Task: estimate the PBEsol result for SnTi2SrO6 (Fm-3m) (remark: without LO-TO splitting).
Answer: top zone-centre optical mode 823 1/cm

Q: What does vdW-DF give for SiO2 (P41212) (at 4 GPa)?
A: The mean atomic volume is 12.0 A^3/atom.
Experiment gives SiO2 (P41212) at ambient pressure a volume of 14.11 Å³/atom (10 K, diffraction).

Q: What does HSE06@PBE give for ZnCd5SSe5 (Pm) (+1.2% [010] uniaxial strain)?
A: The calculated minimum vertical band gap is 1.320 eV.

Task: estimate the PET-OMat-S (machine-learned potential) result for PdPtFeMn (Pmmm) (remark: not the ground state).
Answer: formation energy per atom -0.20 eV per atom